Task: estimate the r2SCAN result for NbRh (P2/m).
Answer: volume 16 Å³/atom
As measured, NbRh (P4/mmm) has a volume of 15.38 Å³/atom (diffraction).

Q: What does PBEsol give for NbRuCu (I4mm)?
A: The volume is 14 Å³/atom.

Q: What does PBEsol give for NbNiSi (P4/nmm)?
A: The volume is 13 Å³/atom.

Task: estimate the PET-OMat-S (machine-learned potential) result for Al4N3As (Cm).
Answer: volume 13 Å³/atom

Task: estimate the rVV10 result for Bi2Te3-type indium sesquitelluride (under uniaxial strain of -1.2% in the [0001] direction).
Answer: volume 32 Å³/atom
When unstrained In2Te3 (F-43m) is measured, the volume is 35.18 Å³/atom (diffraction).

Task: estimate the PET-OMat-S (machine-learned potential) result for HfNi6Al (P4/mmm).
Answer: volume 12 Å³/atom

Task: estimate the SevenNet-0 (machine-learned potential) result for K2PdF3Br (Amm2).
Answer: volume 21 Å³/atom

Task: estimate the r2SCAN result for tiemannite (mercury(II) selenide).
Answer: volume 30 Å³/atom
Measurements on it find a volume of 28.15 Å³/atom (diffraction).